DFT results

compound  space group  case  observed  functional  remark  result
γ′-Ni3Al  Pm-3m  -  a = 3.57 Å (L1_2 (γ'), 298 K, stoichiometric), density = 7.5 g/cm³  DFT-r2SCAN  -  lattice constant a 3.526 angstrom; density 7.690 g/cm^3; avg. NN distance r_NN 2.493 angstrom; min. NN distance for Ni 2.493 angstrom
GdAgSe2  I41md  at 1.5 GPa  GdAgSe2 (tetragonal, AgYbS2 type, I41md) at ambient pressure: density = 7.03 g/cm³ (X-ray)  DFT-PBEsol  -  lattice constant a 5.651 angstrom; lattice parameter c 11.54 angstrom; density 7.622 g/cm^3; avg. NN distance r_NN 2.826 angstrom; shortest center-to-vertex distance in the Ag coordination polyhedron 2.826 angstrom; longest Ag bond length in the first coordination shell 2.922 angstrom
Fe6CoPt2Ni  P4mm, #99  at 5 gigapascals  -  DFT-r2SCAN  -  lattice constant a 2.744 angstrom; lattice parameter c 16.21 angstrom; density 11.47 g/cm^3; avg. NN distance r_NN 2.504 angstrom; shortest center-to-vertex distance in the Ni coordination polyhedron 2.432 angstrom; longest Ni bond length in the first coordination shell 2.937 angstrom
SnPbMg2Se2Te2  P3m1, #156  (0001) biaxial strain, ε = -1%  -  DFT-HSE06  -  lattice constant a 4.215 angstrom; lattice parameter c 16.39 angstrom; density 5.186 g/cm^3; avg. NN distance r_NN 2.753 angstrom; shortest center-to-vertex distance in the Mg coordination polyhedron 2.553 angstrom; longest Mg bond length in the first coordination shell 2.926 angstrom
Ge2Si  I4/mmm  started as I4/mmm  -  DFT-r2SCAN  -  lattice constant a 4.453 angstrom; lattice parameter c 5.818 angstrom; density 4.989 g/cm^3; avg. NN distance r_NN 2.660 angstrom; min. NN distance for Si 2.660 angstrom
AgPbBi2Te4  P2/m, #10  at 2 gigapascals  -  DFT-PBEsol  -  lattice constant a 7.410 angstrom; lattice parameter b 4.579 angstrom; lattice parameter c 7.446 angstrom; density 8.799 g/cm^3; avg. NN distance r_NN 3.032 angstrom
In2Bi3Sb  P-6m2, #187  [0001] axis strained uniaxially by -4.5%  -  DFT-r2SCAN  doubtful: the k-mesh, or the interpolation on it, may be too coarse  lattice constant a 5.737 angstrom; lattice parameter c 6.212 angstrom; density 9.175 g/cm^3; avg. NN distance r_NN 3.098 angstrom; shortest center-to-vertex distance in the Bi coordination polyhedron 3.106 angstrom; longest Bi bond length in the first coordination shell 3.663 angstrom
Mo3WO12  Cm, #8  -  -  r²SCAN+rVV10  -  lattice constant a 7.732 angstrom; lattice parameter b 7.406 angstrom; lattice parameter c 7.203 angstrom; density 5.612 g/cm^3; avg. NN distance r_NN 1.767 angstrom; cell angle beta (conventional cell) 107.8 degrees
SmAg2Ge2  I4/mmm, #139  -  a = 4.226, c = 11.045 Å (powder X-ray diffraction of crushed crystals)  DFT-PBEsol  -  lattice constant a 4.283 angstrom; lattice parameter c 10.81 angstrom; density 8.564 g/cm^3; avg. NN distance r_NN 2.663 angstrom; shortest center-to-vertex distance in the Ag coordination polyhedron 2.612 angstrom; longest Ag bond length in the first coordination shell 2.612 angstrom
Zr4BN3  Pm-3m, #221  at 6 gigapascals  -  DFT-r2SCAN  -  lattice constant a 4.618 angstrom; density 7.042 g/cm^3; avg. NN distance r_NN 2.309 angstrom; shortest center-to-vertex distance in the N coordination polyhedron 2.309 angstrom; longest N bond length in the first coordination shell 2.309 angstrom; volume change -2.410 %
MoRu2Al6  Fmmm, #69  (001) biaxial strain, ε = -0.5%  -  DFT-r2SCAN  -  lattice constant a 4.462 angstrom; lattice parameter b 8.414 angstrom; lattice parameter c 13.54 angstrom; density 6.010 g/cm^3; avg. NN distance r_NN 2.577 angstrom; shortest center-to-vertex distance in the Mo coordination polyhedron 2.606 angstrom
TaFeTe2  P3m1, #156  magnetic moments in a 120° spiral  -  rVV10  -  lattice constant a 4.103 angstrom; lattice parameter c 6.823 angstrom; density 8.212 g/cm^3; avg. NN distance r_NN 2.571 angstrom
Ag2Sn2SiGeSe8  C2  -  -  DFT-r2SCAN  -  lattice constant a 8.866 angstrom; lattice parameter b 10.54 angstrom; lattice parameter c 8.840 angstrom; density 4.768 g/cm^3; avg. NN distance r_NN 2.427 angstrom; cell angle beta (conventional cell) 90.11 degrees
CdSn2Te3  I4/mmm, #139  -  -  DFT-r2SCAN  -  lattice constant a 4.441 angstrom; lattice parameter c 18.76 angstrom; density 6.576 g/cm^3; avg. NN distance r_NN 3.084 angstrom
ZnN6  C2, #5  (010) biaxial strain, ε = +0.8%  -  DFT-HSE06  -  lattice constant a 11.26 angstrom; lattice parameter b 5.710 angstrom; lattice parameter c 7.291 angstrom; density 2.357 g/cm^3; avg. NN distance r_NN 1.281 angstrom; shortest center-to-vertex distance in the N coordination polyhedron 1.133 angstrom
LaPdIn4Ga2  P4/mmm  -  -  DFT-r2SCAN  -  lattice constant a 4.588 angstrom; lattice parameter c 8.665 angstrom; density 7.683 g/cm^3; avg. NN distance r_NN 2.756 angstrom